DFT results

* beta-Sc3LaB4O12: PBEsol calculated minimum direct band gap 4.461 eV
* MgZnO2 [P3m1], +2% biaxial strain in the (0001) plane: GW (G₀W₀@PBE) calculated minimum direct band gap 3.345 eV; vs experiment: MgZnO2 (alloy, P63mc): band gap 4.5 eV (film)
* NbBiBa2O6 [Amm2]: PBEsol calculated minimum direct band gap 0.866 eV; vs experiment: NbBiBa2O6 (double perovskite, R-3): smallest direct gap 3.24 eV (film, UV-vis transmission and reflection)
* InYSr2Se5 [Cmc21], on the lattice of Ba2YInSe5: HSE06@PBE calculated minimum direct band gap 2.035 eV